Calculated properties

r2SCAN+rVV10 predicts that Cs₂LiSbF₆ (P4/nmm, tetragonal) has a D_calc of 4.74 g/cm3, a formation energy ΔEcp relative to the most competing phases of 67 meV atom⁻¹ and an E_coh per atom of 4.01 eV/atom.
r2SCAN+rVV10 predicts that U₂O₃Cl₄ (C2/m, monoclinic) has a D_calc of 5.42 g/cm3, a formation energy ΔEcp relative to the most competing phases of 2 meV atom⁻¹ and an E_coh per atom of 5.59 eV/atom.
r²SCAN predicts that Sr3Al2P4 (C2/c) has an atomic volume of 25 Å3/atom.
r²SCAN predicts that Zn₃Sn₂ON₄ (Cc, monoclinic) has a D_calc of 6.36 g/cm3, a formation energy ΔEcp relative to the most competing phases of 28 meV atom⁻¹ and an E_coh per atom of 3.66 eV/atom.
r²SCAN predicts that ThReOsP₂ (I4̄m2, tetragonal) has a D_calc of 13.04 g/cm3, a formation energy ΔEcp relative to the most competing phases of 126 meV atom⁻¹, an E_coh per atom of 6.46 eV/atom and a N(EF) of 0.31 per eV per atom.
r²SCAN gives BeHfO3 (R-3c) a bulk modulus of 222 GPa.
r²SCAN predicts that Sr₂Au₆Zn₃ (R3̄c, rhombohedral) has an enthalpy of formation of -0.6 eV/atom.
r2SCAN+rVV10 predicts that Zn₂GeSe₄ (I4̄2m, tetragonal) has an enthalpy of formation of -0.6 eV/atom.
r²SCAN gives Sr₂Bi₃Fe₃O₁₂ (P1, triclinic) a largest site-resolved magnetic moment of 3.81 μ_B, a magnetization of 0.23 T and an energy advantage of parallel spin alignment over the best alternative arrangement of -186 meV per magnetic atom.
r²SCAN predicts that Be₂B₂O₅ (Ima2, orthorhombic) has an enthalpy of formation of -2.6 eV/atom.
GGA-PBE gives Ta₄VB₄ (Immm, orthorhombic) a D_calc of 12.95 g/cm3, a formation energy ΔEcp relative to the most competing phases of 41 meV atom⁻¹, an E_coh per atom of 7.74 eV/atom and a N(EF) of 0.22 per eV per atom.
r²SCAN gives palladium trichloride (C2/c, monoclinic) an electronic part of the relative permittivity at the r²SCAN level of 13.22.
r²SCAN gives Ba2CuPdO4 (P21/m) a D_calc of 6.24 g/cm3 and an E_coh per atom of 4.74 eV/atom.
r2SCAN+U predicts that NaCuNiF₆ (P3̄1c, trigonal) has an atomic volume of 12 Å3/atom.
r²SCAN predicts that MoReOs (Amm2) has an atomic volume of 15 Å3/atom.
r2SCANh predicts that Ba₂LuBiO₆ (R3̄, rhombohedral) has a magnetic moment of 0.0 μ_B/atom.
r2SCAN+U predicts that VTcBr₄Cl₂ (C2, monoclinic) has an atomic volume of 28 Å3/atom.
r2SCAN+rVV10 gives KCuGaF₆ (P4̄2₁m, tetragonal) an enthalpy of formation of -2.6 eV/atom.
r²SCAN gives HeAl2F6 (Fd-3m) an electronic part of the relative permittivity at the r²SCAN level of 1.72.
r2SCAN+rVV10 gives RbNaCu₂O₄ (P1̄, triclinic) a D_calc of 4.26 g/cm3, a formation energy ΔEcp relative to the most competing phases of 38 meV atom⁻¹ and an E_coh per atom of 3.84 eV/atom.
GGA-PBE gives LuBiO₄ (C2/c, monoclinic) a computed direct gap Eg^dir of 0.52 eV.
r2SCAN+U gives Gd3CrO5Te (P4mm) an enthalpy of formation of -2.9 eV/atom.
r²SCAN gives Rb₂K₄SbP (R3̄m, rhombohedral) an electronic part of the relative permittivity at the r²SCAN level of 5.60.
r²SCAN predicts that RbMgSeBr (Pca2₁, orthorhombic) has an enthalpy of formation of -1.7 eV/atom.
r²SCAN gives NaBaBO₃ (C2/m, monoclinic) a G-modulus of 30 GPa and a Young modulus of 78 GPa.
r2SCAN+U predicts that Li₄Cr₂TcO₇ (P1, triclinic) has a magnetic moment of 0.2 μ_B/atom.
GGA-PBE gives Na₂LuIO₆ (R3, rhombohedral) a computed direct gap Eg^dir of 2.35 eV.
r²SCAN gives YIrGe (Pnma, orthorhombic) a bulk modulus of 144 GPa.
GGA-PBE gives Pb₅S₂I₆ (C2/m, monoclinic) an atomic volume of 39 Å3/atom. As measured, it has a volume of 35.26 Å³/atom (diffraction).
r2SCAN+U+rVV10 predicts that Cs₂MnF₅ (C2, monoclinic) (remark: the magnetic order is undecided) has a largest site-resolved magnetic moment of 3.28 μ_B, a magnetization of 0.32 T and an energy advantage of parallel spin alignment over the best alternative arrangement of 0.0 meV per magnetic atom.
r²SCAN predicts that Ca₂YAlO₅ (Ima2, orthorhombic) has a D_calc of 4.24 g/cm3, a formation energy ΔEcp relative to the most competing phases of 47 meV atom⁻¹ and an E_coh per atom of 6.30 eV/atom.
DD-r2SCANH with spin-orbit coupling predicts that TlZnCl₃ (Cmcm, orthorhombic) has a computed electronic band gap of 4.8 eV.